DFT results

At the r2SCAN meta-GGA level, Y8PdZn2 (C2/m) shows an average volume per atom of 27.1 Å^3/atom.
At the r²SCAN+U level, RbVOF3 (Pbam) shows an average volume per atom of 16.0 Å^3/atom. When it is measured, the volume is 15.86 Å³/atom (93 K, diffraction).
According to r2SCAN meta-GGA, Mg6Ir2Zn (P42/mnm) has an absorption cross section per unit volume of a small sphere in water from 400 to 700 nm of 18 μm²/μm³ and an absorption cross section per unit volume of a small sphere in water from 700 to 1350 nm of 4.8 μm²/μm³.
According to r2SCAN meta-GGA, PbRhPuO6 (P-31c) has a magnitude of the Pu spin magnetic moment with spin-orbit coupling of 1.23 Bohr magnetons.